Compound & Space group & System & observed & Theory & Remark & Result \\
\hline
zinc cobalt telluride ZnCoTe2 & P-4m2 & - & - & DFT-LDA & doubtful: it relaxed to a cell whose proportions differ from the given one's by over 8% & volume 21 Å3/atom \\
Nb-Ru-Mo compound Nb3Ru2Mo2 & R-3m & - & - & r2SCAN+rVV10 & - & D(E) averaged from about 0.2 eV below to about 0.2 eV above EF 0.865 states/eV per atom \\
ZrFePt4 & F-43m & - & - & EAM (force field) & without LO-TO splitting & highest optical phonon frequency at Γ 228 1/cm \\
C8H7BrO2 & P-1 & - & volume 10.70 Å³/atom (173 K, diffraction) & r2SCAN+D3(BJ) & - & volume 10 Å3/atom \\
NiAu & R-3m & - & - & MACE-MPA-0 (machine-learned potential) & - & volume 15 Å3/atom \\
MgPt4PdSb & P4/mmm & - & - & HSE06 hybrid DFT & - & D(E) averaged from about 0.2 eV below to about 0.2 eV above EF 0.243 states/eV per atom \\
C6H8Cl2N2Pd & P2/c & +2% biaxial strain in the (010) plane & - & r2SCAN+rVV10 & - & longest center-to-vertex distance in the N coordination polyhedron 1.028 angstrom \\
silver bismuth oxide Ag5BiO5 & C2/m & under biaxial strain of +1.6% in the (001) plane & - & mBEEF & - & D(E) averaged from about 0.4 eV below to about 0.4 eV above EF 0.356 states/eV per atom \\